Formula, Symmetry, System, Method, Remark, Result, measured
Ti5Ru7, P-3m1, -, PBEsol, -, formation energy from the elements -0.26 eV per atom, -
TiCoGe, #189, -, PET-OMat-S (machine-learned potential), -, V/N 13.8 A^3/atom, -
Ruddlesden–Popper Sr3Ti2O7, #139, -, r2SCAN, -, formation energy from the elements -3.44 eV per atom, -
MnO2, I4/m, -, PBEsol, not the ground state, reciprocal of the direction-averaged inverse hole effective mass 6.237 m_e; highest spin moment of any atom 2.764 μB, "MnO2 (rutile, P42/mnm): ordered moment 2.34 μB (for Mn, neutron scattering)"
MoGa2, #180, "+1.5% (0001) biaxial strain, out-of-plane dimension fixed", PBEsol, -, density of states within about 0.4 eV of the Fermi energy 0.453 states/eV per atom; E_strain 7.967 meV/atom; mean in-plane normal stress in the tension-positive convention 4.833 GPa, -
Cr3Si-type Mo3Al, -, (111) plane strained biaxially by +2.25%, PBEsol, "doubtful: the average over energy may be far from the value at the Fermi level itself, and can even change the other way", density of states within about 0.2 eV of the Fermi energy 0.463 states/eV per atom, -
Co3Ni2Cu, #12, -, SevenNet-0 (machine-learned potential), without LO-TO splitting, top zone-centre optical mode 253 1/cm, -
H2InCl5, #1, -, HSE06+D3, -, V/N 26.8 A^3/atom, -
In3BP4, #38, -, SCAN, doubtful: it includes the strain energy of another functional's geometry, formation energy from the elements -0.07 eV per atom, -
mercuric tungstate (HgWO4), #88, -, revPBE0, -, calculated smallest direct gap 4.326 eV, -
MnAl12, Im-3, +0.75% biaxial strain in the (001) plane, HSE06, -, density of states within about 0.4 eV of the Fermi energy 0.203 states/eV per atom, -
KCaTa2O6, #225, -, MACE-MPA-0 (machine-learned potential), -, bulk modulus 182 GPa, -
URh2Ge2, #139, -, SevenNet-0 (machine-learned potential), -, V/N 17.5 A^3/atom, -
MnCoGe, #194, -1.5% strain applied along the [11-20] axis, r2SCAN, doubtful, E_strain 1.882 meV/atom; uniaxial tensile stress (negative in compression) -3.189 GPa, -
FeCoNi6B4, Amm2, at 8 GPa, r2SCAN, -, magnetic moment 0.37 Bohr magnetons per atom, -
Cu4Al, #198, "+2% (110) biaxial strain, out-of-plane dimension fixed", r2SCAN, doubtful, density of states within about 0.4 eV of the Fermi energy 0.291 states/eV per atom, -
Ti2Cu3Ag3, #25, (001) plane strained biaxially by -1.2%, r2SCAN, -, density of states within about 0.2 eV of the Fermi energy 0.674 states/eV per atom; E_strain 3.085 meV/atom; mean in-plane normal stress in the tension-positive convention -2.727 GPa, -
La2WO6, Pmn21, -0.75% biaxial strain in the (001) plane, TASK, -, calculated smallest direct gap 3.833 eV, -
HfO3, Cmcm, +1% biaxial strain in the (010) plane, MS0, -, absorption edge at α = 10 μm⁻¹ 6.371 eV; R(589 nm) 11.48 %; real part of the complex refractive index at 589 nm 2.025; imaginary refractive index (589 nm) 0.000; real part of the complex refractive index at 193 nm 2.670; imaginary refractive index (193 nm) 0.165, -
BaSrSb2O6, Cm, -, LAK, doubtful: it includes the strain energy of another functional's geometry, formation energy from the elements -2.27 eV per atom, -
Sr2IrGe, #160, -, HSE06, -, calculated bandgap energy 0.00 eV, -
FeNiAs, P-62m, spins parallel, WC, -, magnetic moment 0.71 Bohr magnetons per atom, -
TiW2Mn, #129, (001) plane strained biaxially by +2.4%, SevenNet-l3i5 (machine-learned potential), -, E_strain 11.85 meV/atom; mean in-plane normal stress in the tension-positive convention 5.366 GPa, -
Ca2AuCu4As3, #115, (001) plane strained biaxially by +1.2%, r2SCAN, doubtful, E_strain 1.397 meV/atom, -
MnFe8Pd2Ni, #25, +1.2% strain applied along the [001] axis, PBEsol, doubtful, density of states within about 0.4 eV of the Fermi energy 1.118 states/eV per atom; DOS spin polarization near EF -22.02 %; highest spin moment of any atom 2.673 μB; E_strain 0.705 meV/atom; uniaxial tensile stress (negative in compression) 1.687 GPa, -
CaCu3O4, #65, -1% strain applied along the [010] axis, r2SCAN+D3(BJ), -, highest spin moment of any atom 0.571 μB, -
hexagonal Ni3Sn, -, +2% strain applied along the [0001] axis, r2SCAN, -, strain averaged over the two transverse directions -0.528 %, -
TaTi5Fe4Cu2, #139, -, r2SCAN, -, formation energy from the elements -0.12 eV per atom, -
rocksalt burnt lime, -, -, DD-RSH-CAM, -, calculated bandgap energy 6.98 eV, band gap 7.09 eV (rock-salt)
MgNbFe2, #225, -, r2SCAN, -, unit-cell edge length a 6.242 angstrom; crystallographic density Dx 6.253 g/cm³; nearest-neighbor distance averaged over all atoms 2.703 angstrom, -
VAlO3, P63/mmc, spins parallel, r2SCAN, -, V/N 9.7 A^3/atom, -
Al5Ga3N8, #21, -, RPA@r2SCAN, -, formation energy from the elements -0.95 eV per atom, -